DFT-PBEsol gives HfZrO₄ (P2₁/m) a shortest nearest-neighbor distance of 2.052 Å.
DFT-PBE predicts that Zn₃MgGe₂Si₂N₈ (P1) has a volumetric mass density of 4.943 g/cm³, a mean nearest-neighbour distance of 1.861 Å, an a-axis lattice constant of 5.158 Å, a unit-cell parameter b of 5.397 Å, a c of 6.444 Å and an average nearest-neighbor distance around Mg (CN = 4) of 2.072 Å.
PBE+D3 predicts that the (100) surface of alpha-PbO2-type germania (8.8 Å thin film) has an ionization potential of 8.32 eV.
DFT (r2SCAN) gives S substituting for Cl in Na3OCl (Pm-3m) (1 in 8) an a-axis lattice constant of 4.459 Å, an avg. dopant–NN distance (12 neighbors) of 3.053 Å and a change in average atomic volume of 0.116 %.
DFT-PBEsol predicts that a (110) film of Ca (about 14 Å thick, with Ba for the outermost Ca) has an E_vac − EF of 2.38 eV.
DFT-PBEsol predicts that LaLuZr2O7 (Imma) has a G_Hill of 89.40 GPa, a Young's modulus (Voigt–Reuss–Hill average) of 228.8 GPa and a maximum phonon frequency at Γ (simulation cell) of 761.2 cm⁻¹.
In experiments on Li2CuW2O8 (P-1), the ordered moment is 0.65 μB (for Cu, 1.5 K, neutron powder diffraction). DFT-PBE gives Li2CuW2O8 (P-1) a highest spin magnetic moment among all atomic sites of 0.606 μB.
DFT-PBEsol gives In₈NiCuAg₂ (P422) a volumetric mass density of 8.641 g/cm³, a mean nearest-neighbour distance of 2.779 Å, an a-axis lattice constant of 6.665 Å, a c of 5.436 Å, an average nearest-neighbor distance around Cu (CN = 10) of 2.858 Å and an average nearest-neighbor distance around Ni (CN = 10) of 2.791 Å.
LAK predicts that the (100) surface of MgPbO2 (P4/nmm) (4.0 Å film) has an ionization potential of 4.86 eV.
DFT-PBE predicts that a (100) film of Y3Au2 (about 8 Å thick) has an E_vac − EF of 3.45 eV.
PW91 predicts that HfSeTe (P3m1) has a near-Fermi-level density of states (DOS, window half-width ≈ 0.2 eV) of 0.219 states/eV per atom and a Fermi-surface average of vF of 4.200 10⁵ m/s.
When GaInP2 (phase not stated) is measured, the band gap is 1.83 eV (p-type layer in tandem cell). hybrid DFT (HSE06) predicts that GaInP₂ (Pmc2₁) has a computed band gap Eg of 1.69 eV.
SevenNet-l3i5 (machine-learned potential) predicts that the (110) surface of TaHfSi (Fmmm) (6.7 Å thin film) has a surface energy of 2.16 J/m².
PBE+D3(BJ) predicts that a neutral tin antisite on the selenium site (next to 3 Nb) in SnNbS₂Se₂ (P3m1) (24-atom supercell, referenced to the pure elements) has an E_form of 1.44 eV.
When Fe3Ge (Pm-3m) is measured, the ordered moment is 2.2 μB (for Fe, by magnetisation measurements). RPBE gives L12 Fe₃Ge a near-Fermi-level density of states (DOS, window half-width ≈ 0.4 eV) of 0.817 states/eV per atom, a degree of spin polarisation around EF of -45.47 % and a highest spin magnetic moment among all atomic sites of 2.093 μB.
PET-MAD-S 1.6 (machine-learned potential) gives the (010) surface of SnGe₂Te₃ (Cm) (8.5 Å thin film) a surface energy of 0.24 J/m².
r2SCAN+D3(BJ)-ATM predicts that a neutral missing fluorine atom in calcium fluoride (Fm3̄m) (24-site supercell) has a total spin magnetic moment of the cell of 1 μB and a highest spin magnetic moment among all atomic sites of 0.030 μB.
DFT-PBEsol gives WGeSi (P4/mmm) a near-Fermi-level density of states (DOS, window half-width ≈ 0.2 eV) of 0.185 states/eV per atom.
DFT-PBEsol predicts that the (112̄0) surface of gamma-molybdenum monocarbide (P6̄m2) (5.8 Å thin film) (remark: doubtful: it includes the strain energy of another functional's geometry) has a surface energy of 3.79 J/m².
optB88-vdW gives bcc tantalum a near-Fermi-level density of states (DOS, window half-width ≈ 0.4 eV) of 1.323 states/eV per atom.
DFT-PBEsol predicts that a scandium dopant on a zirconium site (site 1 of 2) in AgZr₃ (P4/mmm) (8.33% Sc doping, -1% biaxial strain in the (001) plane) has an a-axis lattice constant of 4.301 Å, a c of 4.416 Å, an avg. dopant–NN distance (12 neighbors) of 3.074 Å and a change in average atomic volume of 0.298 %.
r2SCAN+D3(BJ) gives a 2D sheet of lanthanum oxyiodide (P4/nmm) (2-layer-thick film) an ionization potential of 6.82 eV.
In the lab, MoWS2Se2 (alloy, P63/mmc) shows an optical gap of 1.74 eV (nanostructure, UV-Vis absorbance). hybrid DFT (HSE06) predicts that MoWS₂Se₂ (P6̄m2) has a computed widest band gap in the vicinity of the Fermi level of 1.337 eV and a computed highest occupied to lowest unoccupied eigenvalue gap of 1.337 eV.
Measurements on NbSe2 (P63/mmc) find a work function of 5.9 eV. PBE+D3(BJ) predicts that a sheet of 3R-NbSe2 (R3m) (2 layers) (remark: doubtful: the result may have an error that comes from the set-up or the analysis) has an E_vac − EF of 5.56 eV.
vdW-DF2 predicts that a germanium dopant on an indium site (site 1 of 2) in gamma-indium monoselenide (R3m) (sublattice concentration 1/14) (remark: doubtful: it includes the strain energy of another functional's geometry) has a substitution energy of 1.12 eV.
DFT-PBE predicts that Al substituting for Zn in CsLaZnTe3 (Cmcm) (25% Al) has an a-axis lattice constant of 4.675 Å, a unit-cell parameter b of 17.16 Å, a c of 12.26 Å, an avg. dopant–NN distance (4 neighbors) of 2.703 Å and a change in average atomic volume of 1.153 %.
As measured, CdS (P63mc) has an ionisation energy of 7.21 eV. PBE0@PBE predicts that the (101̄0) surface of wurtzite cadmium sulphide (7.3 Å thin film) has an ionization potential of 7.00 eV.
DFT-PBE predicts that Pb₅S₄Te (P1̄) has an average volume per atom of 28.7 Å3/atom.
DFT-PBEsol gives the (100) surface of HfGeO4 (Cmmm) (9.8 Å film) a surface energy of 1.09 J/m².
HSE06@PBE gives ZrHfCa₂S₆ (Pmc2₁) a computed band gap Eg of 1.50 eV.
revPBE gives the (010) surface of TiHfGe₂ (P2₁/m) (11.4 Å thin film) (remark: doubtful: it includes the strain energy of another functional's geometry) a surface energy of 1.34 J/m².
DFT-PBE predicts that a neutral missing beryllium atom in α-beryllium sulfate (30-site supercell) has a computed widest band gap in the vicinity of the Fermi level of 6.141 eV and a computed highest occupied to lowest unoccupied eigenvalue gap of 0.422 eV.